Q: What does r²SCAN give for the iron tungsten nitride FeWN2 in P6_3/mmc, No. 194?
A: The formation energy from the elements is -0.33 eV per atom.

Q: What does r²SCAN give for the bismuth scandium oxide BiScO3 in Pna2_1, No. 33?
A: The theoretical band gap is 3.42 eV.

Q: What does r²SCAN give for Zr4Hf2CsSi3Te6 in C2/m, No. 12?
A: The magnetic moment is 0.00 μ_B/atom.

Task: estimate the r²SCAN result for the Tc-Ni compound Tc9Ni in P2_1/m, No. 11.
Answer: ρ 11.29 g/cm³, formation energy ΔE_cp relative to the most competing phases 18 meV atom⁻¹ and electronic DOS g(E_F) 0.84 per eV per atom

Task: estimate the anisotropic Eliashberg theory in r²SCAN result for the W-Mo-Re compound WMo3Re4 in Pmm2, No. 25.
Answer: anisotropic Migdal–Eliashberg critical temperature T_c calculated with r²SCAN 16.9 K

Task: estimate the phonons at Γ and the response to a field (r²SCAN+rVV10) result for SnPbGe2Te4 in R3m, No. 160 (temperature: 600, bands: hse06, carriers: electrons, doping: 19).
Answer: static relative permittivity supplied to AMSET 194.6 and effective polar-mode energy E_po 17 meV

Q: What does r²SCAN, at 300 K with vibrations give for ZrVB2O6 in R-3, No. 148?
A: The equilibrium volume at 300 K (r2SCAN + phonons) is 10.21 Å3/atom.

Task: estimate the r²SCAN result for the zinc gallium tin phosphide ZnGa2SnP4 in P-42m, No. 111.
Answer: G 50 GPa and E 125 GPa

Task: estimate the r²SCAN result for Al2SeO6 in P321.
Answer: magnetic moment 0.00 μ_B/atom

Task: estimate the r²SCAN, at 300 K with vibrations result for the lanthanum niobium oxide LaNbO4 in P2_1/c, No. 14.
Answer: equilibrium volume at 300 K (r2SCAN + phonons) 13.89 Å3/atom
Measurements on LaNbO4 (C2/c) find a volume of 13.85 Å³/atom (diffraction).

Q: What does HSE give for Sr2SiO4 in C2/c?
A: The theoretical direct band gap is 5.81 eV.

Q: What does r²SCAN give for the InZnPS (11-23) surface in R3m, No. 160 (remark: may be polar)?
A: The surface energy σ is 0.76 J m-2.